Simulation summary

Calculations on AcCuMgS3 in P21/m with HSEsol yield a computed band gap of 1.94 eV.
With DD-RSH-CAM with spin-orbit coupling, we obtain for Tl2SeCl4 in P4/mmm a computed band gap of 3.79 eV.
With GW (G0W0@r2SCAN), we obtain for LiAsSe2 in Cc a computed band gap of 1.30 eV. Experimentally, it has a band gap of 1.06 eV (powder).
With DFT-HSE06, we obtain for cesium bismuth gallium iodide (Cs₂BiGaI₆) in Fm3̄m a computed band gap of 0.91 eV.
Calculations on LuGaTeO₆ in P312 with DFT-HSE06 yield a computed band gap of 5.17 eV.
With r2SCAN+rVV10, we obtain for bismuth tantalum oxide (BiTa₇O₁₉) in P6̄c2 a computed band gap of 3.58 eV.
Calculations on RbNa2ScF6 in P63 with DFT-HSE06 yield a computed band gap of 8.79 eV.
With DFT-HSE06, we obtain for sodium nickel phosphide (Na₂NiP₂) in Cmcm a computed band gap of 1.01 eV.
With DFT-r2SCAN, we obtain for manganese fluoride (MnF₂) in P3̄1m a computed band gap of 2.80 eV. Measurements on MnF2 (rutile, P42/mnm) find a band gap of 9.0 eV.
Calculations on barium hafnium zirconium telluride (Ba₂HfZrTe₆) in Pmc2₁ with r2SCAN+rVV10 yield a computed band gap of 0.16 eV.
Calculations on Cs3AgPb4 in Pmmn with DFT-HSE06 yield a computed band gap of 0.84 eV.
Calculations on strontium iron oxide (SrFe₂O₄) in F4̄3m with r2SCAN+U yield a computed band gap of 2.21 eV.
With DFT-r2SCAN, we obtain for ThZnSbN in P4/nmm a computed band gap of 0.12 eV.
With r2SCAN+U+rVV10, we obtain for nickel palladium chloride (Ni₂Pd₃Cl₁₀) in C2/m a computed band gap of 1.23 eV.
With DFT-HSE06, we obtain for lithium lanthanum arsenide (Li₃LaAs₂) in P3̄m1 a computed band gap of 0.86 eV.
With DFT-r2SCAN, we obtain for barium aluminum silicide (Ba₃Al₄Si₂) in P6̄2m a computed band gap of 0.00 eV.